DFT results

GGA-PBE gives PdAg3 (space group I4/mmm) (remark: without LO-TO splitting) a top zone-centre optical mode of 174 1/cm.

SevenNet-0 (machine-learned potential) gives Nb2O5 (space group I4/mmm) a ΔE relative to Cmmm of 87.22 meV per atom.

GFN1-xTB (tight binding) gives SnSiGe2 (space group P-4m2) (-0.75% biaxial strain in the (100) plane) an elastic strain energy of 1.028 meV per atom and an average in-plane stress (tensile positive) of -0.884 GPa.

DFT-LDA gives MgSe2 (space group P63/mmc) a volume of 24.4 A^3/atom.

GGA-PBE predicts that Sr2ZrSnO6 (space group P4/mcc) has an electron effective mass of 0.42 m_e.

GGA-PBE gives Co5SiC2 (space group I4/mcm) a magnetization M of 0.05 μ_B/atom.

PET-OMAD-S (machine-learned potential) predicts that ordered Sn0.5Ge0.25Si0.25 (space group P3m1) (biaxially strained by +1.5% in the (0001) plane) has an elastic strain energy of 4.201 meV per atom and an average in-plane stress (tensile positive) of 1.564 GPa.

GGA-PBEsol gives Hg3S2Se (space group P3m1) a formation enthalpy of -0.18 eV/atom.

r2SCAN meta-GGA gives Y2InAl2N5 (space group R3m) a formation enthalpy of -1.10 eV/atom.

As measured, ZnO (P63mc) has a volume of 11.90 Å³/atom (293 K, diffraction). PBE+D3 predicts that ZnO (space group P42/mnm) has a volume of 12.7 A^3/atom.

PET-OMat-S (machine-learned potential) gives PdCu2Sn (space group P-6m2) a frequency of the lowest Γ-point optical mode (negative values denote imaginary frequencies) of 82.73 1/cm.

Measurements on CrBO3 (R-3c) find a volume of 8.59 Å³/atom (diffraction). PET-OMat-S (machine-learned potential) predicts that calcite-type CrBO3 has a volume of 9.1 A^3/atom.